formula & space group & system & functional & remark & result & expt. \\
\hline
CoGa2O4 & Imma & - & LAK & - & spin magnetic moment of Co 2.59 μB & - \\
ZrS3 & P21/m & - & PBE0 & - & a 5.172 Å; unit cell dimension b 3.633 Å; c lattice constant 9.701 Å; crystallographic angle β 96.67 ° & a = 5.134, b = 3.636, c = 9.003 Å (powder XRD, on the paper's own axes) \\
lime (CaO) & - & - & RPBE & - & ΔH_f -2.8 eV atom⁻¹ & formation enthalpy -635.09 kJ/mol \\
CaSnSiO5 & C2/c & - & revPBE & of the electrons alone, at long wavelengths & refractive index n 1.86; birefringence magnitude 0.0523 & refractive index 1.784 (malayaite, at 589 nm, single value given for biaxial mineral) \\
claudetite (arsenious oxide) & - & - & MS2 & - & atomic volume 17 Å³ per atom & volume 16.56 Å³/atom (diffraction) \\
orthorhombic GeS2 & Fdd2 & - & PBE & it relaxed far from the starting structure & a 11.055 Å; unit cell dimension b 23.033 Å; c lattice constant 8.385 Å & a = 11.66, b = 22.34, c = 6.86 Å (diffraction, on the paper's own axes) \\
half-Heusler TiNiSb & - & - & vdW-DF-cx & - & magnetic moment per atom 0.0 μB/atom & - \\
monoclinic chromic chloride & C2/m, no. 12 & - & PBE+U & - & a 6.108 Å; unit cell dimension b 10.578 Å; c lattice constant 6.978 Å; crystallographic angle β 105.23 ° & a = 5.96, b = 10.319, c = 6.116 Å (monoclinic, powder, 293 K, neutron diffraction, on the paper's own axes) \\
orthorhombic CePt & Cmcm, no. 63 & - & r2SCAN & - & a 3.899 Å; unit cell dimension b 11.183 Å; c lattice constant 4.423 Å & a = 3.884, b = 10.845, c = 4.516 Å (diffraction, on the paper's own axes) \\
CsCl-type caesium iodide & - & - & r2SCAN0 & - & a 4.609 Å & a = 4.57 Å (298 K) \\
rock-salt SrO & Fm-3m & - & PBE+D3 & - & frequency of the highest optical mode at Γ with LO–TO splitting 459 cm-1; longitudinal optical phonon frequency at the Γ point 459 cm-1 & zone-centre LO phonon 480 cm⁻¹ (rocksalt) \\
monoclinic BaCuB2O5 & C2, no. 5 & single point on the r2SCAN geometry & HSE06 & on the structure from r²SCAN, of the electrons alone, at long wavelengths & refractive index n 1.71; birefringence magnitude 0.180 & - \\